DFT results

With r2SCAN, we obtain for SrSc₂TiS₆ [#12] a formation energy per atom of -2.1 eV/atom.
Calculations on BiAl₂Se₅ [#166] with r²SCAN+rVV10 yield a mass density of 5.15 g/cm^3, an E_hull (compound itself excluded from the hull) of 189 meV atom⁻¹, a cohesive energy of 3.51 eV/atom and a density of states at the Fermi level of 0.43 per eV per atom.
Calculations on NaAlGe [Pnma] with HSEsol yield a mean atomic volume of 20 Å³/atom. Measurements on NaAlGe (P4/nmm) find a volume of 21.46 Å³/atom (diffraction).
Calculations on Al3CO2 [P321] with r²SCAN+rVV10 yield a mass density of 3.44 g/cm^3, an E_hull (compound itself excluded from the hull) of 184 meV atom⁻¹ and a cohesive energy of 5.88 eV/atom.
Calculations on Ba₃As₂ [#164] (nonmagnetic calculation) with r2SCAN yield a mean atomic volume of 38 Å³/atom.
With r²SCANh, we obtain for W2O5Br2 [C2/m] a mean atomic volume of 19 Å³/atom.
Calculations on AgCu2SbO4 [C2/c] with r²SCAN+rVV10 yield a formation energy per atom of -0.9 eV/atom.
Calculations on Ga2IrO6 [C2] with r2SCAN yield a net magnetization of 0.0 Bohr magnetons per atom.
With r²SCAN+rVV10, we obtain for La2FeRhTe6 [Pmn21] a net magnetization of 0.3 Bohr magnetons per atom.
Calculations on HfMo3O6 [P-1] (no spin) with r2SCAN yield a mean atomic volume of 13 Å³/atom.
Calculations on BiScTe3 [P63mc] with r²SCAN+rVV10 yield a formation energy per atom of -0.8 eV/atom.
With r²SCAN+U, we obtain for CaMn₂Fe₁₄O₂₄ [#8] a mean atomic volume of 11 Å³/atom.
With r²SCAN+U+rVV10, we obtain for LiV₄OF₁₅ [#38] a formation energy per atom of -2.9 eV/atom.
Calculations on TaFe₃ [#123] with r2SCAN yield a magnetic anisotropy field μ₀H_K calculated self-consistently with r²SCAN of -9.7 T, a κ (magnetic hardness, r2SCAN, self-consistent) of 0.00, an upper bound on the magnetic energy product calculated self-consistently with r²SCAN of 0 kJ/m³ and a magnetization μ_0M (r2SCAN) of 1.31 T.
With optB86b-vdW, we obtain for Ge₂Si₂Te₃ [#166] a net magnetization of 0.0 Bohr magnetons per atom.
Calculations on NbMn₄P₂ [#136] with r2SCAN yield a modulus of rigidity of 92 GPa and an elastic modulus of 230 GPa.